BaMgAu2Al2 [P-3m1, trigonal]; HSE; mean density of states in a window of roughly ±0.2 eV centred on EF: 0.359 states/eV per atom
BeSiN2 [I-42d]; r²SCAN; static relative permittivity: 9
Sb2O5 (antimony pentoxide) [Fdd2, orthorhombic]; PET-OMAD-S (machine-learned potential); volume per atom: 15 Å³ per atom [experiment: Sb2O5 (C2/c): volume = 11.37 Å³/atom (diffraction)]
TaZr2Te6 [P-3m1, trigonal]; HSE06+D3(BJ); E_f: -0.8 eV atom⁻¹